NiFe in Fmmm by MEAM (force field) -> average volume per atom 11.5 Å³/atom [experiment: NiFe (P4/mmm): volume 11.49 Å³/atom (diffraction)]
Cs₄MnCu₃F₁₂ in Im-3m by PBE+U -> E_f -2.46 eV per atom